{"formula": "epsilon-CoSi(100) surface", "case": "ISPIN = 1", "xc": "DFT (LDA)", "surface energy γ [J/m2]": 2.38}
{"formula": "monoclinic Mg6 S1 Se5", "sg": "C2/m, monoclinic", "xc": "evGW0", "theoretical band gap [eV]": 3.79}
{"formula": "ScPdP", "sg": "Pnma", "xc": "DFT-r2SCAN", "G-modulus [GPa]": 75, "elastic modulus (E) [GPa]": 192}
{"formula": "La16RePd15Sb32", "sg": "I-42m", "case": "(101) surface", "xc": "r2SCAN+rVV10", "surface energy γ [J/m2]": 1.02}
{"formula": "orthorhombic Ba1 Ga2 Se4", "sg": "Cccm, orthorhombic", "xc": "DFT-HSE06", "theoretical band gap [eV]": 2.85}
{"formula": "delta-HfN", "case": "isolated Cu solute atom", "xc": "DFT-r2SCAN", "Cu solution energy E_sol [eV]": 2.11, "Cu dissolution enthalpy under solute-saturated conditions [eV]": 2.11, "V(cell with one Cu solute) − V(pristine cell) [Å^3]": -0.7, "excess of the dissolution enthalpy at saturation over its element-referenced value [eV]": 0.00}
{"formula": "LuAl3C3", "sg": "P63/mmc", "case": "(20-21) surface", "xc": "r2SCAN+rVV10", "remark": "may be polar", "surface energy γ [J/m2]": 2.30}
{"formula": "orthorhombic Hf1 P1 V1(101) surface", "sg": "Pnma, orthorhombic", "xc": "DFT-r2SCAN", "work function Φ [eV]": 3.66}
{"formula": "triclinic La1 Na1 O3 Pd1", "sg": "P1̄, triclinic", "xc": "DFT-r2SCAN", "theoretical band gap [eV]": 1.84}
{"formula": "trigonal Li1 Zr36", "sg": "P3̄m1, trigonal", "case": "ISPIN = 1", "xc": "DFT-r2SCAN", "mass density [g/cc]": 6.34, "E_coh [eV per atom]": 5.50, "N(E_F) [per eV per atom]": 0.949}
{"formula": "rhombohedral Ga2 Nd2 Sb1", "sg": "R3̄m, rhombohedral", "case": "elements: metals", "xc": "DFT-r2SCAN", "lowest antisite pair formation energy [eV]": 2.01}
{"formula": "zinc-blende AlAs", "sg": "F-43m", "xc": "DD-RSH-CAM with spin-orbit coupling", "theoretical band gap [eV]": 2.15, "experiment": "band gap = 2.1 eV (zinc blende, photoresponse of surface barrier contact)"}
{"formula": "Ca2SnS4", "sg": "Cmmm", "xc": "DFT-r2SCAN", "compression modulus [GPa]": 46}
{"formula": "orthorhombic B4 Lu1 Nb2", "sg": "Immm, orthorhombic", "xc": "DFT-r2SCAN", "ΔE_f [eV per atom]": -0.78}
{"formula": "monoclinic Ag1 Al1 In4 Se8(001) surface", "sg": "P2, monoclinic", "xc": "r2SCAN+rVV10", "surface energy γ [J/m2]": 0.77}
{"formula": "MgZn2As2", "sg": "P-3m1", "xc": "HSE06+D3", "theoretical band gap [eV]": 0.76}